Crystal	Space group	System	measured	Functional	Remark	Result
Mn2TiO6	P-31m	-	-	r²SCAN	the magnetic order is undecided	net magnetic moment μ 0.67 μB/atom
Zr2Si2AsSe	P4mm	-	-	r²SCAN	-	calculated E_g 0.00 eV
Sr3Ti2Ge(BO3)6	P-1	-	-	r²SCAN	-	clamped-ion permittivity ε_∞ computed with the r2SCAN functional 3.48
Nb3B4Se	P-6m2	-	-	r²SCAN	-	density ρ 7.40 g/cc; energy above the convex hull of competing phases 127 meV/atom; cohesion energy 6.55 eV atom⁻¹; total DOS at the Fermi energy 0.39 per eV per atom
Be4ZnSiC4	P-4m2	-	-	r²SCAN with the coupling to phonons	-	r2SCAN Sommerfeld coefficient 13.88 mJ/(mol K²)
O3-Na3Ni2SbO6	-	-	-	r²SCAN+U	-	density ρ 5.17 g/cc; energy above the convex hull of competing phases -49 meV/atom
NaAg3Ti2Se6	P31m	-	-	r²SCAN+rVV10	-	density ρ 5.68 g/cc; energy above the convex hull of competing phases 74 meV/atom; cohesion energy 3.86 eV atom⁻¹
P2O5	C2/c	-	P4O10 (H-form, R3c): density = 2.3 g/cm³; P4O10 (phase not stated): cohesive energy = 1612.8 kcal/mol (crystalline, atomization enthalpy at 298 K, thermochemical enthalpies)	r²SCAN	-	density ρ 3.25 g/cc; energy above the convex hull of competing phases 154 meV/atom; cohesion energy 4.96 eV atom⁻¹
NaAu3Ga4S8	Pbam	gap: own, wavelength: 589, thickness: 500	-	r²SCAN with independent particles and r²SCANh's gap, at long wavelengths	-	index of refraction n(λ → ∞) at the independent-particle level 2.40; IPA birefringence Δn(0) in the static limit 0.242
α-Bi2O2(SeO3)	-	-	-	r²SCAN, of the electrons alone, at long wavelengths	-	birefringence Δn 0.123; optical index n 2.186
hexagonal BaAl2O4	P63	-	optical gap = 6.5 eV (roughly, at 10 K, by ultraviolet excitation spectroscopy, on a powder)	HSE06	-	calculated smallest valence-to-conduction band separation at the same k-point 5.85 eV
VNiGa	F-43m	-	-	r²SCAN	-	bulk modulus 166 GPa
ZnAs2	P21/c	temperature: 900, bands: hse06, carriers: electrons, doping: 19	-	strained cells' stresses (r²SCAN)	-	P-wave modulus (AMSET input) 107 GPa
MgSb2I2	R-3m	-	-	HSE06 with spin-orbit coupling where it matters, at 300 K	-	electron density-of-states effective mass (HSE06) 2.46 m_0
TiNbO3N	C2/m	-	-	r²SCAN+U, of the electrons alone, at long wavelengths	-	optical index n 2.547; birefringence Δn 0.303
BPH4	Amm2	-	-	HSE06	-	calculated E_g 5.90 eV
D03 Ta3W(111) slab	Fm-3m	-	-	r²SCAN	-	γ_surf 3.16 J m⁻²
Sn4O3S	R3	-	-	r²SCAN+rVV10	-	modulus of elasticity in shear 18 GPa; modulus of elasticity in tension 47 GPa
MgCd2ZnSb4	Pc	-	-	r²SCAN	-	modulus of elasticity in shear 23 GPa; modulus of elasticity in tension 60 GPa
CaLa3Rh4O14(11-20) slab	R-3m	-	-	r²SCAN	-	γ_surf 1.20 J m⁻²
SmInS3	Pnma	-	-	HSE06+D3	-	energy above the convex hull of competing phases 36 meV/atom
SrMg(TeO3)2	Pnma	-	-	a fit to the RPA's screening (on r²SCAN's bands)	-	range-separation parameter μ 1.34 Å⁻¹
Mn4Co4SbAs3	P-43m	-	-	r²SCAN	-	ΔE_f -0.21 eV atom⁻¹
KBa2SrTi2Ta2O12	R-3m	-	-	r²SCAN	-	maximum atomic magnetic moment μ_max 0.26 μ_B; volume magnetization μ_0M 0.00 T; Fermi-level spin polarization magnitude 0.00 %; energetic preference for ferromagnetism over the lowest-lying alternative ordering -8 meV per magnetic atom